[WC] dhcp Al in P63/mmc: mean density of states in a window of roughly ±0.2 eV centred on EF = 0.401 states/eV per atom, mean Fermi velocity ⟨vF⟩ = 13.00 10⁵ m/s
[DFT (r2SCAN)] Zr3Si3N8 in R3, neutral N interstitial, 28-atom cell (remark: doubtful): total magnetic moment per cell = 1 μ_B
[DFT (PBEsol)] germania, (0001) thin film, about 10 Å thick, with S for the outermost O: IP = 5.46 eV
[DFT (PBEsol)] YSc2N3 in P2/m, v_Y⁰ center, 24-atom cell: mean outward relaxation of the nearest neighbours around the defect = 0.096 angstrom, largest host-atom relaxation distance = 0.122 angstrom
[DFT (PBEsol)] ZrNb3C4 in R-3m, v_Nb⁰ center (site 2 of 2), 32-atom cell: mean density of states in a window of roughly ±0.4 eV centred on EF = 0.290 states/eV per atom
[DFT (r2SCAN)] YSc4InN6 in Cm, Ti substituting for Sc (site 3 of 4), 1 in 8: a = 16.75 angstrom, unit cell dimension b = 3.234 angstrom, lattice parameter c = 5.613 angstrom, average distance from the dopant site to its 6 nearest neighbors = 2.197 angstrom, relative change in volume per atom = -1.560 %
[DFT (PBEsol)] TiWCu in P3m1: mean density of states in a window of roughly ±0.4 eV centred on EF = 1.085 states/eV per atom
[PBE0@PBE] (110) cubic cesium hexafluoroaluminate surface, 6.5 Å film: calculated minimum direct energy gap = 7.514 eV
[DFT (PBEsol)] (010) orthorhombic iron tetraboride surface, 10.5 Å film: calculated bandgap energy = 0.00 eV; vs expt.: bulk FeB4 (Pnnm): band gap 0 eV (a metal, no gap)
[DFT (r2SCAN)] Co2PtNiSi4 in Pm, Al_Si center (site 1 of 4), 12.5% Al: mean density of states in a window of roughly ±0.4 eV centred on EF = 0.277 states/eV per atom
[PBE0@PBE] (010) monoclinic KO3Cl surface in P2_1/m, 8.4 Å film: electron affinity (EA) = 0.64 eV
[DFT (PBEsol)] NiTi2 in Fm-3m, v_Ti⁰ center, 24-atom cell: mean density of states in a window of roughly ±0.4 eV centred on EF = 1.525 states/eV per atom
[DFT (LDA)] Ag4GeCS6 in Cm (remark: doubtful): mh* (harmonic average over directions) = 0.655 m₀
[PBE+D3(BJ)] TiSnS4 in P3m1, Ga_Sn center, 1 in 4: energy of substitution = 0.47 eV
[HSE06@PBE] boron nitride, (110) thin film, about 9 Å thick: calculated minimum direct energy gap = 4.242 eV
[PBE+D3(BJ)] VSnS2Se2 in Pm: ΔEf = -0.54 eV atom⁻¹
[DFT (PBEsol)] (001) tantalum disilicide surface in I4/mmm, 16.3 Å film: calculated bandgap energy = 0.00 eV; vs expt.: bulk TaSi2 (P6222): band gap 0 eV (a metal, no gap)
[DFT (PBEsol)] YLuO3 in C2/m: mh* (harmonic average over directions) = 0.894 m₀, GH = 50.21 GPa, Hill-averaged Young's modulus = 136.1 GPa, highest Γ-point phonon frequency of the simulation cell = 603.9 cm^-1, mixing energy relative to Y2O3 and Lu2O3 in the P-3m1 structure = 1.800 meV per atom, isotropic Poisson ratio (VRH) = 0.355
[DFT (LDA)] (100) ordered Ge0.2Si0.8 surface in C2/m, 5.6 Å film, hydrogen-capped: IP = 5.14 eV
[DFT (PBEsol)] (001) Zr2TiN3 surface in I4/mmm, 13.5 Å film (remark: doubtful: it includes the strain energy of another functional's geometry): surface energy = 1.35 J/m2
[rSCAN] C in Fmmm, sheet, 1 layer: electron work function = 4.33 eV; vs expt.: C (graphene, P63/mmc): work function 4.6 eV (monolayer)
[PBE0] MgZn2S3 in P3m1, v_Mg⁰ center, 24-atom cell (remark: doubtful: the moment doesn't fit the electron count, so bands are partly filled on this k-mesh): calculated widest DOS gap near the Fermi level EF = 2.885 eV, calculated HOMO-LUMO gap = 0.000 eV, total magnetic moment per cell = 1 μ_B, largest on-site spin moment = 0.258 μ_B
[DFT (PBEsol)] La2Ni4Si3Ge in Amm2: crystallographic density Dx = 6.894 g/cm³, mean nearest-neighbour distance = 2.483 angstrom, a = 5.819 angstrom, unit cell dimension b = 5.782 angstrom, lattice parameter c = 9.586 angstrom, average distance from Ge to its 5 nearest neighbors = 2.437 angstrom
[PET-MAD-S 1.6+D3(BJ) (machine-learned potential)] BiSb3Se3Te3 in Cm: bulk elastic modulus = 32 GPa